{"formula": "Mg2Rh", "sg": "C2/c", "xc": "GGA-PBEsol", "resistivity at 300 K [μΩ cm]": 13.9}
{"formula": "SrNiF6", "sg": "R-3m", "case": "at a pressure of 16 GPa", "xc": "HSE", "volume [Å³ per atom]": 10.5, "observed": "SrNiF6 (R-3m) at ambient pressure: volume 12.02 Å³/atom (diffraction)"}
{"formula": "Y2CuZn", "sg": "P4/mmm", "xc": "r²SCAN", "lowest optical phonon at the zone centre (negative if imaginary) [cm⁻¹]": 99.46}
{"formula": "AgNi", "sg": "Pm-3m", "xc": "r²SCAN+rVV10", "net moment [μB per atom]": 0.15}
{"formula": "tetragonal SiS2", "sg": "I-42d", "case": "-1.6% biaxial strain in the (110) plane", "xc": "r²SCAN", "strain normal to the (110) plane [%]": 1.454}
{"formula": "ZrTiOSe", "sg": "P-6m2", "xc": "BEEF-vdW", "density of states within about 0.2 eV of the Fermi level [states/eV per atom]": 0.730}
{"formula": "InGaAl3Sb5", "sg": "R3m", "xc": "r²SCAN+D3(BJ)", "mean electron mass [electron masses]": 0.07}
{"formula": "NaIn2GaI4", "sg": "P2/m", "case": "[001] axis strained uniaxially by -0.75%", "xc": "GGA-PBEsol", "remark": "without LO-TO splitting", "top optical phonon [cm⁻¹]": 130}